La₄Rh₂Cu₃Au (Cm) (+2% biaxial strain parallel to (001), zero out-of-plane strain) was studied in vdW-DF-C09, where its DOS within ~0.2 eV of E_F equals 0.635 states/eV per atom.
Within LC-ωPBE, CaWO4 (I41/a) is found to have a calculated band gap E_g of 11.22 eV.
C6H8N3O5Re (P-1) was studied in rVV10, where its enthalpy of formation equals -0.64 eV atom⁻¹.
Within LDA, ZrTaCrC (P6̄m2) is found to have a DOS within ~0.2 eV of E_F of 1.171 states/eV per atom, a spin polarisation near the Fermi level of -4.60 % and a largest on-site spin moment of 0.500 Bohr magnetons.
Ge2TeS3 (C2) (+1% uniaxial strain along [010], other dimensions held) was studied in r2SCAN, where its strong-absorption edge at α = 10 × 10⁴ cm⁻¹ equals 2.489 eV, its reflectance R at λ = 589 nm equals 25.61 %, its refractive index at 589 nm equals 3.049, its k at 589 nm equals 0.016, its refractive index at 193 nm equals 2.015 and its k at 193 nm equals 1.542.
1T-NbSe₂ ([0001], [112̄0] shear strain component = +1.5%) was studied in rev-vdW-DF2, where its DOS within ~0.2 eV of E_F equals 0.582 states/eV per atom, its average Fermi velocity equals 4.805 10⁵ m/s, its strain energy equals 0.296 meV per atom and its τ_shear equals 0.303 GPa.
Within HSE06, Ga₂Te₃ (I4₁md) is found to have a conduction-band effective mass of 0.34 m0. Measurements on Ga2Te3 (α, cubic, F-43m) find an electron mass of 0.39 m_e.
Within SevenNet-l3i5 (machine-learned potential), CdHgS2 (R3m) (+1.5% biaxial strain in the (10-10) plane) is found to have a strain energy of 2.543 meV per atom and an average in-plane normal stress (+ tensile, − compressive) of 1.017 GPa.
Within rev-vdW-DF2, rocksalt TaC is found to have a DOS within ~0.2 eV of E_F of 0.303 states/eV per atom and an average Fermi velocity of 9.886 10⁵ m/s.
Within DD-r2SCANH, C₂₀H₈S₂ (P2₁/c) is found to have a calculated band gap E_g of 3.09 eV.
CdZnSSe (P6₃mc) was studied in PET-OMAD-S+D3(BJ) (machine-learned potential), where its V/N equals 22.8 Å^3/atom.
Within HSE06, Na₂InGaSe₄ (I4̄) is found to have a V/N of 28.7 Å^3/atom.
Hg₂Zn₃Se₄Te (R3m) was studied in SOGGA, where its enthalpy of formation equals -0.36 eV atom⁻¹.
Pb₄Mg₂Se₅Te (P3̄m1) ((112̄0) biaxial strain, ε = -1.2%) was studied in HSE06, where its unit-cell parameter a equals 4.217 angstrom, its lattice constant c equals 20.76 angstrom, its D_calc equals 7.191 g/cc, its average nearest-neighbor distance ⟨d_NN⟩ equals 2.934 angstrom, its minimum first-shell coordination distance d_min of Se equals 2.771 angstrom and its maximum distance from Se to its first-shell neighbors equals 3.080 angstrom.
Nb₂WRu₄Co (C2/m) was studied in vdW-DF3-opt1, where its DOS within ~0.2 eV of E_F equals 1.086 states/eV per atom.
Hg₂GeSiP₄ (I4̄) was studied in PET-OMat-S (machine-learned potential) (remark: without LO-TO splitting), where its highest optical phonon frequency at Γ equals 435 1/cm.
C₁₄H₁₄N₄O₄ (P1̄) was studied in DD-r2SCANH, where its calculated E_g^dir equals 4.921 eV.
Cl (Cmce) (under an applied pressure of 6 GPa) was studied in rev-vdW-DF2, where its V/N equals 20.1 Å^3/atom. As measured, Cl (Cmce) at ambient pressure has a volume of 29.12 Å³/atom (160 K, diffraction).
Zr5TaGe4 (P4/m) (+1% biaxial strain in the (001) plane) was studied in PBEsol, where its V/N equals 18.6 Å^3/atom.
Within HSE12, TiHf₂VO₈ (C222) ((100) biaxial strain, ε = -1%) is found to have a largest on-site spin moment of 0.879 Bohr magnetons.
Within rSCAN, VFeIr2 (Pmmm) (remark: doubtful: it includes the strain energy of another functional's geometry) is found to have an enthalpy of formation of -0.40 eV atom⁻¹.
Within r2SCAN, TaMoRh₈ (Cmmm) ((001) biaxial strain, ε = -1%) is found to have a DOS within ~0.2 eV of E_F of 1.021 states/eV per atom, a strain energy of 3.469 meV per atom and an average in-plane normal stress (+ tensile, − compressive) of -3.965 GPa.
C₈H₁₈N₂Te₄ (C2/m) was studied in rVV10, where its V/N equals 13.4 Å^3/atom.
VW3N5 (Cm) (on the lattice of Nb3VN5) was studied in LDA, where its DOS within ~0.2 eV of E_F equals 0.604 states/eV per atom, its spin polarisation near the Fermi level equals 17.61 % and its largest on-site spin moment equals 0.983 Bohr magnetons.